Compound	Space group	System	Functional	Result	measured
GaSb	-	at 1 GPa	GGA-PBEsol	shear modulus (Hill average) 32.38 GPa; Young's modulus (Hill average) 81.70 GPa; elastic constant C11 87.00 GPa; elastic constant C12 42.17 GPa; elastic constant C44 41.44 GPa	GaSb (F-43m) at ambient pressure: shear modulus = 34 GPa (polycrystal, 298 K), C11 = 88 GPa, C44 = 43.16 GPa (298 K, ultrasonic wave velocities); GaSb (cubic, F-43m) at ambient pressure: C12 = 40.33 GPa (single crystal, 298 K); GaSb (zincblende, F-43m) at ambient pressure: Young's modulus = 88 GPa (isotropic polycrystal average)
CsCl-type AlCo	-	-	PET-OMAD-S (machine-learned potential)	shear modulus (Hill average) 114.3 GPa; Young's modulus (Hill average) 283.0 GPa; elastic constant C11 287.0 GPa; elastic constant C12 126.5 GPa; elastic constant C44 144.9 GPa; highest zone-centre vibration of the computed cell 391.4 cm⁻¹	Young's modulus = 294 GPa (B2)
PbF2	Fm-3m	-	GGA-PBEsol	shear modulus (Hill average) 24.14 GPa; Young's modulus (Hill average) 65.58 GPa; elastic constant C11 113.2 GPa; elastic constant C12 59.41 GPa; elastic constant C44 22.47 GPa	shear modulus = 22.43 GPa (fluorite, single crystal, 298 K, Hill average of single-crystal constants, resonance), Young's modulus = 60.6 GPa (β), C11 = 88.8 GPa (cubic, single crystal, 300 K), C12 = 47.2 GPa (cubic, single crystal, 300 K), C44 = 24.54 GPa (fluorite, single crystal)
Cu3Au-type SnNi3	-	-	PET-OMAD-S (machine-learned potential)	shear modulus (Hill average) 83.64 GPa; Young's modulus (Hill average) 216.2 GPa; elastic constant C11 259.3 GPa; elastic constant C12 131.1 GPa; elastic constant C44 99.94 GPa; Poisson's ratio (Hill average) 0.293	-
rock-salt SrO	-	-	PET-OMAD-S (machine-learned potential)	shear modulus (Hill average) 55.85 GPa; Young's modulus (Hill average) 138.4 GPa; elastic constant C11 173.5 GPa; elastic constant C12 45.70 GPa; elastic constant C44 51.05 GPa; Poisson's ratio (Hill average) 0.239	shear modulus = 58.72 GPa (rock salt, single crystal, 300 K, Hill average from single-crystal constants, ultrasonic pulse), Young's modulus = 143 GPa (cubic, polycrystal, 293 K), C11 = 160.1 GPa (cubic, single crystal, 300 K), C12 = 46 GPa (298 K), C44 = 59 GPa (cubic, single crystal, 300 K), Poisson's ratio = 0.235 (isotropic average of measured elastic constants)
ordered Sc0.5Al0.5N	P4/nmm, tetragonal	+1.6% biaxial strain in the (001) plane	GGA-PBEsol	shear modulus (Hill average) 159.8 GPa; Young's modulus (Hill average) 379.6 GPa; elastic constant C11 398.9 GPa; elastic constant C12 28.05 GPa; elastic constant C13 136.2 GPa	-
B1 KI	-	-	LDA	shear modulus (Hill average) 7.38 GPa; Young's modulus (Hill average) 19.22 GPa; elastic constant C11 40.85 GPa; elastic constant C12 3.87 GPa; elastic constant C44 3.54 GPa	shear modulus = 5.91 GPa (rock salt, single crystal, 300 K, Hill average of single-crystal constants, ultrasonic pulse), Young's modulus = 14 GPa, C11 = 27 GPa (NaCl type, single crystal), C12 = 4.3 GPa (rocksalt), C44 = 3.7 GPa (cubic, single crystal, 298 K)
HfGe3O8	Immm, orthorhombic	-	GGA-PBEsol	shear modulus (Hill average) 113.1 GPa; Young's modulus (Hill average) 290.2 GPa; highest zone-centre vibration of the computed cell 853.3 cm⁻¹; energy of mixing from GeO2 and HfO2 in the P42/mnm structure 69.17 meV/atom; Poisson's ratio (Hill average) 0.283; longitudinal speed of sound in a polycrystal 7.256 km/s	-